DFT results

In experiments on Cs2LiInCl6 (R-3m), the volume is 28.02 Å³/atom (diffraction). At the PBEsol level, Cs2LiInCl6 (space group R-3m) shows an average volume per atom of 27.4 Å^3/atom.
In the lab, GaLaO3 (Pnma) shows a volume of 11.74 Å³/atom (diffraction). According to PBE, GaLaO3 (space group No. 74) has an average volume per atom of 12.1 Å^3/atom.
According to rigid-ion Morse (force field), monoclinic ZrLi2O3 (space group No. 15) (+0.5% biaxial strain in the (001) plane) has an average volume per atom of 10.2 Å^3/atom.
At the EAM (force field) level, Mo2Ti (space group No. 69) (+1.5% biaxial strain in the (010) plane) shows an average volume per atom of 16.5 Å^3/atom.